Computed values

| Formula | Symmetry | Case | Theory | Remark | Result | measured |
|---|---|---|---|---|---|---|
| SiSr$_{4}$Zn$_{3}$ | Pmm2, No. 25 | - | DFT (LDA) | - | density of electronic states g(E) within roughly 0.2 eV on either side of the Fermi level 0.715 states/eV per atom | - |
| CrSb$_{2}$Zr$_{6}$ | P$\bar{6}$2m, No. 189 | -1.5% uniaxial strain along [1-100] | DFT-r2SCAN | - | volume per atom 21 Å³ per atom | - |
| Ca$_{3}$OSi | Imma, No. 74 | -0.5% uniaxial strain along [010] | DFT-HSE06 | - | computed band gap 0.6 eV | unstrained Ca3OSi (Imma): band gap = 0.87 eV (powder, diffuse reflectance) |
| Au$_{8}$Fe$_{3}$ | C2/m, No. 12 | spins ferromagnetic | r²SCAN+rVV10 | doubtful: the average over energy may be far from the value at the Fermi level itself, and can even change the other way | density of electronic states g(E) within roughly 0.4 eV on either side of the Fermi level 0.516 states/eV per atom | - |
| W3MoO12 | I4mm | at 6 GPa | mTASK | - | computed smallest direct gap 1.119 eV | - |
| Co$_{6}$NiSn$_{2}$Ta$_{2}$ | P3m1, No. 156 | - | vdW-DF-C09 | - | density of electronic states g(E) within roughly 0.4 eV on either side of the Fermi level 1.122 states/eV per atom | - |
| CaPbP2O8 | C2/c | - | MACE-MPA-0+D3(BJ) (machine-learned potential) | - | formation energy -2.4 eV/atom | - |
| ordered Cs$_{0.5}$Li$_{0.5}$Ag$_{2}$Bi | P3m1, No. 156 | - | DFT-HSE06 | - | computed band gap 0.0 eV | - |
| Ga2AlAsP2 | C2221 | - | DFT-r2SCAN | - | formation energy -0.6 eV/atom | - |
| K$_{2}$PRb | Pm$\bar{3}$m, No. 221 | - | DFT (LDA) | doubtful: it includes the strain energy of another functional's geometry | energy relative to the ordered Fm$\bar{3}$m structure 207.9 meV per atom | - |
| ordered CrCo$_{4}$In$_{2.5}$Ga$_{0.5}$ | I4/mmm, No. 139 | - | mBEEF | - | magnetic moment 0.7 μB/atom | - |
| HfZrSi2As2 | P4mm | - | PET-OMAD-S (machine-learned potential) | without LO-TO splitting | highest-frequency Γ mode without LO–TO splitting 325 cm⁻¹ | - |
| sulvanite Cu3NbS4 | P-43m | - | revTPSS | - | hole effective mass (harmonic mean over directions) 0.803 mₑ | - |
| Al$_{6}$Cu$_{3}$Mo | P3m1, No. 156 | - | SevenNet-0 (machine-learned potential) | without LO-TO splitting | highest-frequency Γ mode without LO–TO splitting 349 cm⁻¹ | - |
| C$_{7}$H$_{6}$FN$_{3}$O$_{4}$S$_{2}$ | P1, No. 1 | - | HSE06+D3 | - | volume per atom 11 Å³ per atom | - |
| AgCu$_{3}$Pd | C2/c, No. 15 | - | DFT-PBEsol | - | lowest q = 0 optical phonon frequency ν$_{opt}$ (minus sign if imaginary) 39.64 cm⁻¹ | - |
| BaBi$_{2}$Zn$_{2}$ | I4/mmm, No. 139 | +1% uniaxial strain along [110] | DFT-r2SCAN | doubtful: the k-mesh, or the interpolation on it, may be too coarse | average transverse strain -0.489 % | - |
| BiCaO$_{6}$RaSc | F$\bar{4}$3m, No. 216 | - | LAK | doubtful | hole effective mass (harmonic mean over directions) 1.299 mₑ | - |
| dicesium cerium hexachloride (Cs₂CeCl₆) | Fm3̄m | - | PET-OMat-S+D3(BJ) (machine-learned potential) | without LO-TO splitting | highest-frequency Γ mode without LO–TO splitting 282 cm⁻¹ | - |
| Cu$_{4}$Ti$_{3}$ | I4/mmm, No. 139 | - | MACE-MPA-0 (machine-learned potential) | - | volume per atom 14 Å³ per atom | volume = 13.86 Å³/atom (diffraction) |
| BiCa$_{2}$InS$_{5}$ | Cmc2$_{1}$, No. 36 | at 4 GPa | DFT-HSE06 | - | computed smallest direct gap 2.796 eV | - |
| Nb$_{11}$W | Immm, No. 71 | - | SOGGA | - | density of electronic states g(E) within roughly 0.4 eV on either side of the Fermi level 1.327 states/eV per atom | - |
| AsAuZn | P4/nmm, No. 129 | - | RPA@r²SCAN | - | energy relative to the ordered F$\bar{4}$3m structure 78.17 meV per atom | - |
| Bi$_{2}$O$_{6}$PdSr | R3, No. 146 | - | DFT-HSE06 | - | computed band gap 2.2 eV | - |
| KScTe$_{2}$ | R$\bar{3}$m, No. 166 | - | AM05 | - | lowest q = 0 optical phonon frequency ν$_{opt}$ (minus sign if imaginary) 90.27 cm⁻¹ | - |
| AlMo$_{5}$ | Cmmm, No. 65 | - | HSEsol | - | volume per atom 15 Å³ per atom | - |
| ordered Pd$_{5}$AuSe$_{0.5}$S$_{0.5}$ | I4/mmm, No. 139 | +2% uniaxial strain along [001], other dimensions held | DFT-r2SCAN | doubtful: two programs disagree under PBEsol | strain energy 3.788 meV per atom | - |
| S$_{4}$SbSc$_{3}$Te$_{2}$ | Cm, No. 8 | - | DFT-r2SCAN | - | volume per atom 33 Å³ per atom | - |
| Ga$_{2}$GeRu$_{2}$ | P$\bar{3}$m1, No. 164 | - | DFT (LDA) | - | density of electronic states g(E) within roughly 0.2 eV on either side of the Fermi level 0.528 states/eV per atom | - |
| Ca3MgZn2N2As2 | Pm | - | PET-OMat-S (machine-learned potential) | - | B$_{0}$ 55 GPa | - |
| VTaSiC3 | P3m1 | -1% uniaxial strain along [1-100] | DFT-r2SCAN | - | density of electronic states g(E) within roughly 0.2 eV on either side of the Fermi level 0.435 states/eV per atom; strain energy 1.190 meV per atom; longitudinal stress in uniaxial tension (+) or compression (−) -3.083 GPa | - |
| HfCo2Sn | P42/mmc | spins alternating (110) planes | DFT-r2SCAN | - | density of electronic states g(E) within roughly 0.4 eV on either side of the Fermi level 0.638 states/eV per atom; largest atomic spin magnetic moment 1.071 Bohr magnetons | - |